First-principles data

When hexagonal LaNiIn (P6̄2m) is calculated with DFT (r2SCAN), the atomic volume is 22 Å^3/atom. When HfTaCu2Ge4 (P4mm) is calculated with DFT (r2SCAN), the atomic volume is 16 Å^3/atom. When monoclinic ZrAgAu (P2₁/m) is calculated with DFT (r2SCAN), the atomic volume is 19 Å^3/atom. We ran DFT (r2SCAN) on tetragonal Ag₄Zn₃Al (P4/mmm) and found that its atomic volume is 16 Å^3/atom. We ran DFT (r2SCAN) on tetragonal Sr₂AuGa₃Sn₄ (P4̄m2) and found that its atomic volume is 26 Å^3/atom. When orthorhombic Sc₃ZrBi₄ (Cmmm) is calculated with r2SCAN+rVV10, the atomic volume is 27 Å^3/atom. We ran r2SCAN+rVV10 on orthorhombic Ag₂CuBrCl₂ (Cmc2₁) and found that its atomic volume is 23 Å^3/atom. We ran DFT (r2SCAN) on monoclinic Hf₂Zr₃TaN₆ (C2/m) and found that its atomic volume is 12 Å^3/atom. We ran DFT (r2SCAN) on Ca2Pd6P (C2/m) and found that its atomic volume is 17 Å^3/atom. We ran DFT (r2SCAN) on rhombohedral Sr₂Au₆Ga₃ (R3̄c) and found that its atomic volume is 21 Å^3/atom. When rhombohedral YAg₂IO₆ (R3̄) is calculated with DFT (r2SCAN), the atomic volume is 13 Å^3/atom. We ran DFT (r2SCAN) on tetragonal YSc₃Mg₂ (P4/mmm) and found that its atomic volume is 25 Å^3/atom. We ran r2SCAN+rVV10 on orthorhombic Cs₂GaSb₂ (Pnma) and found that its atomic volume is 42 Å^3/atom. Experimentally, it has a volume of 42.14 Å³/atom (diffraction). When monoclinic CrAl₃ (C2/m) is calculated with DFT (r2SCAN), the atomic volume is 15 Å^3/atom. We ran DFT (r2SCAN) on trigonal Ba₃AgRu₂O₉ (P3̄m1) and found that its atomic volume is 14 Å^3/atom. We ran DFT (r2SCAN) on cubic Mg₂NiPt (Fm3̄m) and found that its atomic volume is 15 Å^3/atom. We ran r2SCAN+rVV10 on triclinic C₁₁H₁₀N₂O₅ (P1̄) and found that its atomic volume is 9 Å^3/atom. We ran r2SCAN+rVV10 on monoclinic (H₃O)I·2H₂O (Cc) and found that its atomic volume is 11 Å^3/atom. We ran DFT (r2SCAN) on Sc4GaSnO (Cmcm) and found that its atomic volume is 19 Å^3/atom. When tetragonal La₂Pd₃InGa₄ (P4̄m2) is calculated with DFT (r2SCAN), the atomic volume is 20 Å^3/atom. When orthorhombic Ca₃Mg₃Ga₈ (Immm) is calculated with DFT (r2SCAN), the atomic volume is 21 Å^3/atom. We ran r2SCAN+U on triclinic K₂Cu(SeO₄)₂ (P1̄) and found that its atomic volume is 18 Å^3/atom. When Pt9Zn2Ga (P4/mmm) is calculated with DFT (r2SCAN), the atomic volume is 15 Å^3/atom. We ran DFT (r2SCAN) on tetragonal SrAuZnGe₂ (I4̄m2) and found that its atomic volume is 21 Å^3/atom.